rev-vdW-DF2 gives a nanosheet of F2O2W in Pmc21 (number of layers: 1) (remark: doubtful) an average distance from each atom to its closest neighbor of 1.820 Å. DFT-r2SCAN predicts that a neutral indium antisite on the arsenic site (In_{As}) in AsBIn2P2 in I-4m2 (30-atom supercell) has an average nearest-neighbor outward relaxation at the defect site of 0.124 Å and a largest host-atom relaxation distance of 0.253 Å. DFT-PBEsol gives Hg4SeTe3 in Pmm2 a formation energy per atom of -0.15 eV atom⁻¹. DFT-PBE predicts that an Al3Rh(11-20) slab in P-6m2 (slab thickness = 8.7 Å) (remark: doubtful: it includes the strain energy of another functional's geometry) has a surface energy of 1.36 J m-2. DFT (LDA) gives a CoGa2Ru(110) slab in P4/mmm (slab thickness = 4.1 Å) a WF of 4.99 eV. DFT (LDA) gives Al3BN4 in P-6m2 (remark: doubtful: it relaxed to a cell whose proportions differ from the given one's by over 8%) a mixing energy relative to BN and AlN in the P-6m2 structure of 467.1 meV/atom. HSE06@PBE gives a (0001) film of Si3N4 (about 7 Å thick, with As for the outermost N) a calculated Eg (direct) of 2.049 eV. DFT-r2SCAN predicts that ordered Sn0.5Ge0.5 in R3m (remark: doubtful: it includes the strain energy of another functional's geometry) has a formation energy per atom of 0.11 eV atom⁻¹. PBE+D3(BJ) gives a neutral selenium antisite on the sulfur site (Se_{S}) (site 1 of 4) in ordered SnSSe0.5Te0.5 in P3m1 (36-atom supercell) an average nearest-neighbor outward relaxation at the defect site of 0.038 Å and a largest host-atom relaxation distance of 0.065 Å. PET-MAD-S 1.6 (machine-learned potential) gives an Al4CuRh(100) slab in I422 (slab thickness = 12.0 Å) a surface energy of 1.66 J m-2. DFT (LDA) gives La2O6ScY in Cm (remark: doubtful: the cell and its end members may not have kept one structure) a mixing energy relative to LaYO3 and LaScO3 in the C2/m structure of 32.99 meV/atom. DFT-HSE06 gives a nanosheet of Sc2Se2Te in R-3m (thickness of 3 layers) an ionization potential (IP) of 6.24 eV. LAK predicts that CsTaTe3 in P63/mmc has a N(E) within ~0.4 eV of EF of 0.322 states/eV per atom. DFT-PBEsol gives an iron-for-aluminum substitution (Fe_{Al}) in wurtzite AlN (doped at 1 in 18, biaxially strained by -0.5% in the (0001) plane) an a-axis length of 3.098 Å, a c-axis length of 5.015 Å, an average distance from the dopant site to its 4 nearest neighbors of 1.946 Å and a relative variation of the volume per atom of 0.334 %. r2SCAN+rVV10 predicts that a nanosheet of S2Ti in P-3m1 (thickness of 3 layers) has a cleaving energy of 0.36 J m-2. DFT-PBEsol predicts that a neutral Sc-on-Ta antisite (site 2 of 2) in YScTa2O8 in P2 (24-atom cell) has an average nearest-neighbor outward relaxation at the defect site of 0.093 Å and a largest host-atom relaxation distance of 0.121 Å. PBE+U gives a Mg2O8Ti3(100) slab in C2/m (slab thickness = 9.7 Å) an ionization potential (IP) of 6.02 eV. SevenNet-0 (machine-learned potential) gives neutral interstitial thallium (Tl_{i}) in ITl in I4/mmm (32-atom supercell at +1% equibiaxial strain parallel to (001), I-rich growth conditions) an E_form of 1.60 eV. PBE+D3(BJ) gives Janus SnSSe in P3m1 (under +0.75% of biaxial strain in the (0001) plane) an a-axis length of 3.782 Å and a c-axis length of 5.864 Å. PBE+D3(BJ) gives a nanosheet of MnS2 in P-1 (thickness of 2 layers) (remark: doubtful) a calculated bandgap of 0.49 eV. Measurements on bulk MnS2 (Pa-3) find a band gap of 2.0 eV (approximate value quoted from Zhou et al.). DFT-PBEsol gives neutral interstitial tungsten (W_{i}) in CoSi4W in P4/mmm (24-atom simulation cell, with respect to the elemental phases) an E_form of 0.84 eV. rev-vdW-DF2 predicts that a sheet of 2H-MoTe2 in P63/mmc (2 layers) has an electron effective mass m* of 0.54 m_e. DFT-PBEsol predicts that a NiSiV(110) slab in F-43m (slab thickness = 7.7 Å) has an ionization potential (IP) of 4.89 eV. r2SCAN+D3(BJ) predicts that an Al2C2Ca(110) slab in P2/m (slab thickness = 10.0 Å) has a N(E) within ~0.2 eV of EF of 0.196 states/eV per atom. DFT-PBEsol gives Cl8K2MnNa4 in I4/mmm a bulk modulus of 20 GPa. LAK predicts that ordered Si0.5Ge1.5COS in P1 has an electron effective mass m* of 0.45 m_e. DFT-PBE predicts that a Cd2MgO3(11-20) slab in P3m1 (slab thickness = 7.0 Å) has an average distance from each atom to its closest neighbor of 2.038 Å, a separation of the film's two opposite outermost atomic planes of 5.538 Å and a shortest interatomic distance of 1.894 Å. DFT (LDA) predicts that a (110) surface slab of AgAu5 (~8 Å slab cut parallel to {210} of the cubic parent structure, with Ni occupying the outermost Au sites) has a largest local magnetic moment (spin contribution) of 0.493 μB. DFT (LDA) gives a CoNiSi4(101) slab in P4/mmm (slab thickness = 12.4 Å) (remark: doubtful: it includes the strain energy of another functional's geometry) a surface energy of 1.63 J m-2. DFT-HSE06 predicts that BaSrHf2O6 in Imm2 has a calculated largest Eg near the Fermi energy of 5.421 eV and a calculated electronic gap between occupied and empty levels of 5.421 eV. DFT-PBE gives AlBInN7Sc4 in Cm (remark: doubtful: the cell and its end members may not have kept one structure) a mixing energy relative to Sc4InAl2N7 and Sc4InB2N7 in the Cm structure of 91.37 meV/atom. PBE+D3(BJ) gives a nanosheet of NbS4W in C2/m (number of layers: 1) a N(E) within ~0.2 eV of EF of 0.458 states/eV per atom.